DFT results

Sn3CuOs2Nb3 (space group Cc, monoclinic) / r²SCAN / bulk elastic modulus: 162 GPa
Rh5ZrKAs2 (001) (space group P4/mmm, tetragonal), same facet, different termination / PBE / surface energy σ: 0.5 J/m^2
Pb3Ba (110) (space group Pm-3m, cubic) / r²SCAN+rVV10 / surface energy σ: 0.6 J/m^2
beta-MgSO4 / DD-r²SCANH / DD-r²SCANH direct–fundamental gap difference E_g,dir − E_g: 0.06 eV
La2NS (10-14) (space group R-3m, rhombohedral) / r²SCAN / surface energy σ: 0.7 J/m^2
ZnIr3 (space group P6_3/mmc, hexagonal) / r²SCAN / magnetic moment: 0.0 μ_B/atom
Nb3CuPS4 (space group Pmm2, orthorhombic) / r²SCAN / magnetic moment: 0.0 μ_B/atom
löllingite-type RuAs2 / r²SCAN+rVV10 / magnetic moment: 0.0 μ_B/atom
MgCaSi (space group Pnma, orthorhombic) / r²SCAN / volume per atom: 23 Å³ per atom [experiment: volume = 22.93 Å³/atom (296 K, diffraction)]
TlPt2YP2 (space group P-3m1, trigonal) / r²SCAN / crystal density: 9.87 g/cm³ / decomposition energy (negative if stable): 119 meV atom⁻¹ / E_coh: 4.94 eV per atom / density of states at the Fermi energy: 0.37 per eV per atom
CaSrLi2N2 (space group P2_1/m, monoclinic) / r²SCAN / magnetic moment: 0.0 μ_B/atom
GaN: GaN with 2 Ga and 1 Mg added, in charge state +2, structure 30cc0e / r²SCAN / energy relative to the initial configuration: -0.81 eV
Al2O3: the α-Al2O3(0001) surface with 2 F, 2 O and 2 H added, structure 29f458 / PBEsol / energy relative to the initial configuration: -5.35 eV
Ac3La (space group Pm-3m, cubic) / PBE / volume per atom: 43 Å³ per atom
PbSi2O5 (space group Pmn2_1, orthorhombic) / r²SCAN+rVV10 / calculated direct gap E_g^dir: 4.42 eV
Ge: germanium with 3 O added, structure 7653d3 / PBEsol / energy relative to the initial configuration: -0.26 eV
PbZr2C (space group P6_3/mmc, hexagonal) / r²SCAN+rVV10 / crystal density: 9.02 g/cm³ / decomposition energy (negative if stable): -35 meV atom⁻¹ / E_coh: 6.51 eV per atom / density of states at the Fermi energy: 0.41 per eV per atom [experiment: density = 9.2 g/cm³ (M2AX (211 MAX phase), theoretical density from lattice parameters)]
WLi2O4-I / r²SCAN / calculated energy gap: 5.6 eV [experiment: optical gap = 3.5 eV (indirect-transition Tauc fit, Kubelka-Munk Tauc plot)]
Zr2ZnNaF11 (space group C2/m, monoclinic) / r²SCAN / magnetic moment: 0.0 μ_B/atom
CdPtSr (space group Pnma, orthorhombic) / PBE / crystal density: 8.79 g/cm³ / decomposition energy (negative if stable): -25 meV atom⁻¹ / E_coh: 3.31 eV per atom / density of states at the Fermi energy: 0.35 per eV per atom
2.5 nm HfO2 film on 0.5 nm SiO2 with a top electrode of TaC, 3 N in the oxygen atomic layer and 4 Re in the contact layer / PBE / work of separation: 6.07 J/m^2
SiGeO4 of ATO topology with 1 –NH– bridging units / PBE-D3 / bulk modulus of elasticity: 19.3 GPa / n: 1.539 / static dielectric constant ε_s: 4.44
β1-Ni3Si / PBE / calculated energy gap: 0.0 eV [experiment: band gap = 0 eV (metallic, no gap)]
Pr2La2O4Se3 (space group Amm2, orthorhombic) / HSE06 / crystal density: 6.24 g/cm³ / decomposition energy (negative if stable): 0 meV atom⁻¹